ZrSiN2F2, (010) surface slab, thickness: approx. 7 Å, indexing: ordered cell
functional: PW91
calculated lowest direct band-gap energy E_dir: 2.753 eV

ordered Sc0.25Al0.75N (P3m1)
functional: HSE06
calculated lowest direct band-gap energy E_dir: 4.279 eV

PtSnS4 (C2/m), two-dimensional (2D) nanosheet, 1L
functional: HSE06@PBE
calculated lowest direct band-gap energy E_dir: 2.576 eV

(0001)-oriented CrSr3N3 surface (P63/m), 10.5 Å slab
functional: PBE
remark: doubtful
calculated lowest direct band-gap energy E_dir: 0.310 eV

YNbO4 (yttrium niobate) (P2/c), (001) slab, 5.3 Å slab
functional: PBE
calculated lowest direct band-gap energy E_dir: 4.087 eV
experiment: bulk YNbO4 (monoclinic fergusonite, C2/c): band gap 4.56 eV (powder, 300 K, diffuse reflectance)

(11-20)-oriented CaKCO3F surface (P-6m2), 5.2 Å slab
functional: HSE06@PBE
calculated lowest direct band-gap energy E_dir: 5.525 eV

LiCaAlF6 (LiCAF) (P312), (11-20) slab, 5.0 Å slab
functional: PBE0@PBE
calculated lowest direct band-gap energy E_dir: 9.129 eV
experiment: bulk LiCaAlF6 (P-31c): optical gap 11.07 eV (VUV absorption edge at 112 nm)

(010)-oriented Zn2Cd3Se4Te surface (Cm), 6.5 Å slab
functional: PBE+D3
calculated lowest direct band-gap energy E_dir: 1.771 eV

Janus PtSSe (P3m1), sheet, 3 layers
functional: rev-vdW-DF2
calculated lowest direct band-gap energy E_dir: 0.705 eV

ordered Sc0.5Al0.5N (P4/mmm)
functional: PBEsol
calculated lowest direct band-gap energy E_dir: 0.597 eV

Janus SnSSe, two-dimensional (2D) nanosheet, 1L
functional: HSE06@PBE
calculated lowest direct band-gap energy E_dir: 2.106 eV

(11-20)-oriented GaInBAs3 surface (P3m1), 3.9 Å slab
functional: r2SCAN
calculated lowest direct band-gap energy E_dir: 1.826 eV